First-principles data

With r2SCAN, we obtain for Ca4Ti3O10 (Pbca) a bulk modulus K of 166 GPa.
Calculations on Ca5Sb2Te2 (Cmce) with r2SCAN+rVV10 yield a bulk modulus K of 40 GPa.
With r2SCAN, we obtain for Pt5Se8 (F-43m) a bulk modulus K of 80 GPa.
Calculations on Mn2TeO6 (P42/mnm) with r2SCAN yield a bulk modulus K of 178 GPa.
With r2SCAN, we obtain for Ag4Sn (I4/m) a bulk modulus K of 92 GPa.
Calculations on CaF2-type uranium dinitride with r2SCAN+rVV10 yield a bulk modulus K of 276 GPa.
With r2SCAN, we obtain for LaIrSi (P213) a bulk modulus K of 118 GPa.
With r2SCAN+rVV10, we obtain for ZnMoB4C16N16 (P-3m1) a bulk modulus K of 22 GPa.
With r2SCAN, we obtain for LiBa3Ru2O9 (Cmcm) a bulk modulus K of 92 GPa.
Calculations on Ca3BN3 (P4/mmm) with r2SCAN+rVV10 yield a bulk modulus K of 90 GPa.
With r2SCAN+rVV10, we obtain for As3Se2 (R-3m) a bulk modulus K of 42 GPa.
With r2SCAN+rVV10, we obtain for Sc3CuSi2 (Pnma) a bulk modulus K of 95 GPa.
With r2SCAN, we obtain for Y2Rh2Ga (Immm) a bulk modulus K of 114 GPa.
With r2SCAN+U, we obtain for CrTi2O6 (P-1) a bulk modulus K of 168 GPa.
With r2SCAN, we obtain for RuB (P-6m2) a bulk modulus K of 325 GPa. When it is measured, the bulk modulus is 261 GPa (powder).
Calculations on Pr3CdN (Pm-3m) with r2SCAN yield a bulk modulus K of 72 GPa.